How well do first-principles methods describe α-In2Te3?

Lattice constant a: lab: 18.4 Å (α, ordered sphalerite type) | calculated: r2SCAN+D3(BJ) 18.64 Å
Volume: lab: 35.18 Å³/atom (diffraction) | calculated: r2SCAN+D3(BJ) 35.96 Å³/atom; r2SCAN+rVV10 35.82 Å³/atom; rVV10 37.25 Å³/atom; BEEF-vdW 38.81 Å³/atom; vdW-DF-C09 35 Å³/atom